We ran GGA-PBE on AsCeCrS [P4/nmm, no. 129] and found that its magnetic moment is 0.00 Bohr magnetons per atom. We ran r2SCAN meta-GGA on an isolated sheet of BiCl3 and found that its electron affinity χ is 4.25 eV. We ran r2SCAN+rVV10 on Bi2SSb2Se3Te2 [Cm, no. 8] and found that its hole effective mass (harmonic mean over directions) is 0.164 m0. We ran GGA-PBEsol on bcc Ta and found that its cell volume per atom is 17.7 Å^3/atom. Experimentally, it has a volume of 18.06 Å³/atom (diffraction). When rutile SnO2 [P42/mnm] is calculated with GGA-PBE, the mass density is 6.627 g cm⁻³, the mean distance to the closest neighbouring atom is 2.090 angstrom, the unit-cell parameter a is 4.829 angstrom, the unit-cell parameter c is 3.239 angstrom and the ⟨d⟩ from the Sn site to its 6 NNs is 2.091 angstrom. Measurements on it find a density of 6.8 g/cm³ (cassiterite, natural mineral, specific gravity) and a = 4.73, c = 3.18 Å (cassiterite). We ran MACE-MPA-0 (machine-learned potential) on fluorite CdF2 (ε_biax = -1.2% in the (001) plane) and found that its strain energy per atom is 2.027 meV per atom and its average in-plane normal stress (+ tensile, − compressive) is -1.965 GPa. When CsMnO4Rb3 [P-1, no. 2] is calculated with PBE+U, the unit-cell parameter a is 6.750 angstrom, the b is 7.131 angstrom and the unit-cell parameter c is 9.837 angstrom. We ran RPBE on pyrochlore-type La2O7Zr2 (+4.5% [001] uniaxial strain, lateral dimensions fixed) (remark: doubtful) and found that its CBM effective mass is 2.61 m0. We ran GGA-PBE on C6Fe2La3Ru6 [Fmmm, no. 69] and found that its cell volume per atom is 12.8 Å^3/atom. When O8TiZr3 [I4/mmm, no. 139] (under an applied pressure of 6 GPa) is calculated with HSE06 hybrid DFT, the calculated VBM–CBM gap is 3.39 eV. When Al2STe [R-3m, no. 166] is calculated with PET-OMat-S (machine-learned potential), the c44 is 27.17 GPa, the νH is 0.299, the polycrystalline P-wave velocity is 4.556 km s⁻¹, the isotropic aggregate VS is 2.437 km s⁻¹ and the Debye temperature from elastic constants is 292.5 K. We ran r2SCAN meta-GGA on Sn5GeSi10 [P2] (+2% biaxial strain in the (100) plane, other dimensions held) and found that its strain energy per atom is 9.675 meV per atom and its average in-plane normal stress (+ tensile, − compressive) is 3.111 GPa. We ran GGA-PBEsol on Cu2NiPt [R3m, no. 160] and found that its ΔEf is -0.01 eV per atom. We ran LAK on As4BSb3 [Amm2, no. 38] and found that its N(E) within ~0.2 eV of EF is 0.288 states/eV per atom. When SSeSn4Te2 [P2/m, no. 10] (at the lattice parameters of Pb4SSeTe2) is calculated with GGA-PBE, the mean distance to the closest neighbouring atom is 3.114 angstrom and the ⟨d⟩ from the Sn site to its 6 NNs is 3.172 angstrom. When Mg3O4Zn [Pm-3m, no. 221] is calculated with PBE+D3(BJ), the calculated minimum vertical band gap is 3.458 eV.